{"formula": "TlSbI4", "sg": "Cmmm, orthorhombic", "xc": "PBEsol", "unit cell dimension a [Å]": 10.90, "lattice parameter b [Å]": 11.06, "unit cell dimension c [Å]": 4.421, "crystallographic density Dx [g/cm^3]": 5.194, "avg. NN distance rNN [Å]": 3.056}
{"formula": "β-bismuth fluoride", "case": "-3% (001) biaxial strain", "xc": "PBE", "unit cell dimension a [Å]": 6.354, "lattice parameter b [Å]": 6.892, "unit cell dimension c [Å]": 5.373, "crystallographic density Dx [g/cm^3]": 7.509, "avg. NN distance rNN [Å]": 2.293, "minimum first-shell coordination distance d_min of F [Å]": 2.247, "measured": "BiF3 (Pnma): a = 6.56, b = 7.017, c = 4.845 Å (powder XRD, on the paper's own axes); unstrained BiF3 (phase not stated): density 8.3 g/cm³"}
{"formula": "Zn2As2O7", "sg": "C2/m", "case": "+2% biaxial strain in the (010) plane", "xc": "r²SCAN", "unit cell dimension a [Å]": 6.784, "lattice parameter b [Å]": 8.291, "unit cell dimension c [Å]": 4.903, "crystallographic density Dx [g/cm^3]": 4.880, "avg. NN distance rNN [Å]": 1.752, "minimum first-shell coordination distance d_min of O [Å]": 1.687}
{"formula": "W2MoCrN4", "sg": "Cm, monoclinic", "case": "+0.75% (100) biaxial strain", "xc": "PBE", "remark": "doubtful", "unit cell dimension a [Å]": 12.21, "lattice parameter b [Å]": 2.852, "unit cell dimension c [Å]": 4.946, "crystallographic density Dx [g/cm^3]": 12.04, "avg. NN distance rNN [Å]": 2.113, "minimum first-shell coordination distance d_min of Cr [Å]": 2.073}
{"formula": "BiSb3Se3Te3", "sg": "R3m, rhombohedral", "xc": "PBE+D3(BJ)", "unit cell dimension a [Å]": 4.180, "unit cell dimension c [Å]": 57.89, "crystallographic density Dx [g/cm^3]": 6.789, "avg. NN distance rNN [Å]": 2.950}
{"formula": "YCuS2O8", "sg": "Amm2, orthorhombic", "xc": "LDA", "unit cell dimension a [Å]": 6.001, "lattice parameter b [Å]": 6.837, "unit cell dimension c [Å]": 7.306, "crystallographic density Dx [g/cm^3]": 3.818, "avg. NN distance rNN [Å]": 1.561}
{"formula": "w-BN", "sg": "P63mc", "case": "-2% uniaxial strain along [11-20]", "xc": "PBEsol", "unit cell dimension a [Å]": 2.535, "unit cell dimension c [Å]": 4.209, "crystallographic density Dx [g/cm^3]": 3.558, "avg. NN distance rNN [Å]": 1.543, "minimum first-shell coordination distance d_min of N [Å]": 1.543, "maximum first-shell bond length around nitrogen [Å]": 1.575, "measured": "unstrained BN (wurtzite, P63mc): a = 2.54 Å (powder, X-ray diffraction), density 3.48 g/cm³ (300 K)"}
{"formula": "AuNiPdSn", "sg": "P3m1, trigonal", "case": "-1% (11-20) biaxial strain", "xc": "PBEsol", "unit cell dimension a [Å]": 3.977, "unit cell dimension c [Å]": 5.080, "crystallographic density Dx [g/cm^3]": 11.33, "avg. NN distance rNN [Å]": 2.501, "minimum first-shell coordination distance d_min of Au [Å]": 2.509, "maximum first-shell bond length around gold [Å]": 2.836}